Relaxed structures from a DFT study of 2H-WS2 (P63/mmc) with Os on 4.17% of the W sites (7.7×10²⁰ cm⁻³); bulk layered crystal, periodic array of neutral dopants, at the undoped r2SCAN+rVV10 lattice

They can include metastable forms, forms that only their symmetry keeps from distorting, and reference structures, such as a clean host or a free molecule. Many lattices were held, and may come from another functional.

A doped cell (1 Os, 48 S and 23 W atoms), relaxed in r2SCAN+rVV10 on the undoped crystal's lattice:
72
Lattice="0 -10.9829 0 -9.5115 -5.4914 0 0 0 -12.4942" pbc="T T T"
S -7.679 -10.21 -11.203
S -6.371 -7.312 -10.956
S -0.024 -7.301 -10.956
S -7.938 -15.539 -10.941
S -6.32 -12.827 -10.947
S -4.734 -10.079 -10.947
S -1.587 -10.077 -10.928
S -3.194 -7.321 -10.941
S -4.749 -4.57 -10.928
S -3.145 -1.845 -10.907
S -9.505 -7.386 -10.837
S -1.526 -4.55 -10.837
W -6.348 -14.641 -9.369
W -7.923 -11.858 -9.443
W -4.748 -11.903 -9.376
W -6.374 -9.175 -9.443
W -3.177 -9.148 -9.369
W -0.008 -9.131 -9.374
W -7.937 -6.376 -9.37
W -4.779 -6.411 -9.374
W -1.617 -6.413 -9.37
W -1.585 -11.878 -9.326
W -3.188 -3.671 -9.326
Os -0.145 -3.577 -9.148
S -7.972 -10.041 -7.876
S -7.938 -15.529 -7.8
S -9.5 -12.777 -7.833
S -6.367 -12.787 -7.834
S -3.187 -12.804 -7.772
S -4.791 -10.058 -7.834
S -1.594 -10.03 -7.789
S -6.367 -7.35 -7.833
S -3.202 -7.327 -7.8
S -4.793 -4.587 -7.789
S -9.509 -7.237 -7.735
S -1.658 -4.621 -7.735
S -9.502 -14.65 -4.687
S -7.915 -11.903 -4.689
S -4.746 -11.904 -4.686
S -9.5 -9.159 -4.69
S -6.331 -9.159 -4.689
S -3.161 -9.159 -4.686
S -7.916 -6.411 -4.686
S -4.746 -6.412 -4.687
S -1.576 -6.413 -4.686
S -6.331 -3.666 -4.686
S -3.162 -3.665 -4.685
S -1.577 -0.921 -4.685
W -9.501 -12.819 -3.124
W -6.332 -12.819 -3.12
W -7.915 -10.074 -3.12
W -4.747 -10.073 -3.12
W -1.575 -10.074 -3.12
W -9.502 -7.329 -3.122
W -6.331 -7.328 -3.124
W -3.161 -7.328 -3.121
W -7.917 -4.581 -3.121
W -4.745 -4.582 -3.12
W -1.575 -4.581 -3.122
W -3.161 -1.836 -3.118
S -9.501 -14.649 -1.555
S -7.918 -11.906 -1.557
S -4.747 -11.903 -1.552
S -9.501 -9.159 -1.557
S -6.33 -9.155 -1.557
S -3.16 -9.158 -1.554
S -7.918 -6.414 -1.555
S -4.746 -6.413 -1.555
S -1.575 -6.411 -1.555
S -6.331 -3.667 -1.554
S -3.159 -3.668 -1.553
S -1.573 -0.922 -1.553

A doped cell (1 Os, 48 S and 23 W atoms, net moment 1.8 μB), relaxed in r2SCAN+rVV10 on the undoped crystal's lattice:
72
Lattice="0 -10.9829 0 -9.5115 -5.4914 0 0 0 -12.4942" pbc="T T T"
S -7.928 -15.553 -10.945
S -6.335 -12.815 -10.945
S -3.172 -12.812 -10.936
S -7.935 -10.063 -10.913
S -4.751 -10.072 -10.945
S -1.584 -10.061 -10.945
S -6.339 -7.321 -10.936
S -3.177 -7.324 -10.945
S 0 -7.324 -10.936
S -4.761 -4.581 -10.945
S -1.577 -4.571 -10.913
S 0 -1.84 -10.913
W -7.915 -11.93 -9.371
W -4.756 -11.898 -9.371
W -1.607 -11.872 -9.371
W -3.17 -9.152 -9.371
W 0 -9.152 -9.371
W -6.308 -9.146 -9.371
W -7.904 -6.381 -9.371
W -4.756 -6.407 -9.371
W -1.596 -6.439 -9.371
W -6.341 -3.661 -9.371
W -3.204 -3.655 -9.371
Os 0 -3.661 -9.371
S -7.928 -15.553 -7.797
S -6.335 -12.815 -7.797
S -3.172 -12.812 -7.805
S -7.935 -10.063 -7.828
S -4.751 -10.072 -7.797
S -1.584 -10.061 -7.797
S -6.339 -7.321 -7.805
S -3.177 -7.324 -7.797
S 0 -7.324 -7.805
S -4.761 -4.581 -7.797
S -1.577 -4.571 -7.828
S 0 -1.84 -7.828
S -7.926 -11.897 -4.691
S -4.755 -11.898 -4.69
S -6.342 -9.153 -4.691
S -3.17 -9.152 -4.689
S 0 -9.152 -4.69
S -7.927 -6.407 -4.691
S -4.756 -6.407 -4.69
S -1.585 -6.406 -4.691
S -6.341 -3.661 -4.689
S -3.17 -3.662 -4.691
S 0 -3.661 -4.69
S -1.584 -0.915 -4.691
W -6.341 -12.813 -3.124
W -7.927 -10.067 -3.124
W -4.756 -10.068 -3.124
W -1.585 -10.068 -3.124
W -6.342 -7.323 -3.124
W -3.17 -7.322 -3.124
W 0 -7.321 -3.124
W -7.926 -4.576 -3.124
W -4.755 -4.576 -3.124
W -1.585 -4.576 -3.124
W -3.169 -1.831 -3.124
W 0 -1.831 -3.124
S -7.926 -11.897 -1.557
S -4.755 -11.898 -1.557
S -6.342 -9.153 -1.557
S -3.17 -9.152 -1.558
S 0 -9.152 -1.557
S -7.927 -6.407 -1.557
S -4.756 -6.407 -1.557
S -1.585 -6.406 -1.557
S -6.341 -3.661 -1.558
S -3.17 -3.662 -1.557
S 0 -3.661 -1.557
S -1.584 -0.915 -1.557

A doped cell (1 Os, 48 S and 23 W atoms), relaxed in r2SCAN+rVV10 on the undoped crystal's lattice:
72
Lattice="0 -10.9829 0 -9.5115 -5.4914 0 0 0 -12.4942" pbc="T T T"
S -9.506 -12.875 -10.952
S -6.32 -12.819 -10.96
S -3.181 -7.328 -10.96
S -9.506 -7.208 -10.998
S -8.031 -10.07 -10.864
S -4.782 -10.076 -10.942
S -1.609 -10.056 -10.938
S -6.346 -7.335 -10.931
S -7.893 -4.564 -10.938
S -4.719 -4.584 -10.942
S -1.47 -4.579 -10.864
S -3.155 -1.843 -10.932
W -9.506 -14.662 -9.373
W -7.935 -12.012 -9.373
W -4.755 -11.902 -9.373
W -1.563 -11.872 -9.373
W -6.362 -9.171 -9.372
W -3.202 -9.142 -9.373
Os -9.507 -8.872 -9.373
W -1.566 -6.521 -9.373
W -7.938 -6.381 -9.373
W -4.746 -6.41 -9.373
W -6.299 -3.651 -9.373
W -3.139 -3.68 -9.373
S -8.031 -10.07 -7.882
S -1.47 -4.579 -7.882
S -9.506 -12.875 -7.794
S -6.32 -12.82 -7.786
S -4.782 -10.076 -7.804
S -1.609 -10.055 -7.808
S -6.346 -7.335 -7.814
S -3.181 -7.328 -7.786
S -7.893 -4.564 -7.809
S -4.719 -4.584 -7.804
S -3.155 -1.844 -7.814
S -9.506 -7.209 -7.748
S -6.34 -14.636 -4.692
S -7.927 -11.89 -4.692
S -4.755 -11.891 -4.692
S -1.587 -11.89 -4.691
S -6.343 -9.146 -4.693
S -3.172 -9.145 -4.692
S 0 -9.146 -4.692
S -7.925 -6.398 -4.691
S -4.756 -6.4 -4.692
S -1.585 -6.398 -4.692
S -3.169 -3.655 -4.693
S 0 -3.652 -4.692
W -7.925 -15.551 -3.126
W -6.341 -12.806 -3.126
W -3.17 -12.807 -3.126
W -7.927 -10.059 -3.126
W -4.757 -10.06 -3.126
W -1.586 -10.06 -3.126
W -6.341 -7.316 -3.126
W -3.17 -7.314 -3.126
W 0 -7.315 -3.126
W -4.755 -4.569 -3.126
W -1.584 -4.568 -3.126
W 0 -1.822 -3.126
S -6.34 -14.636 -1.56
S -7.927 -11.89 -1.559
S -4.755 -11.891 -1.56
S -1.587 -11.89 -1.56
S -6.343 -9.146 -1.558
S -3.172 -9.145 -1.56
S 0 -9.146 -1.56
S -7.925 -6.398 -1.56
S -4.756 -6.4 -1.56
S -1.585 -6.398 -1.559
S -3.169 -3.655 -1.558
S 0 -3.652 -1.56
